First-principles data

Crystal	Space group	Theory	Result	lab value
ErFeO3 orthoferrite	-	r2SCAN0	unit-cell edge length a 5.536 Å; b-axis lattice constant 7.540 Å; c-axis lattice parameter 5.206 Å	a = 5.252, b = 5.576, c = 7.579 Å (orthorhombic distorted perovskite, Pbnm setting, diffraction, on the paper's own axes)
antifluorite Rb2O	Fm-3m	PBE+D3	computed smallest direct band-gap energy Eg,dir 2.13 eV	-
Mg7Si4O14(OH)2	C2	r2SCAN+D4	unit-cell edge length a 10.162 Å; b-axis lattice constant 11.568 Å; c-axis lattice parameter 5.654 Å; beta 126.41 degrees	-
beta-K3AlF6	I4/m	revPBE	computed smallest direct band-gap energy Eg,dir 6.31 eV	-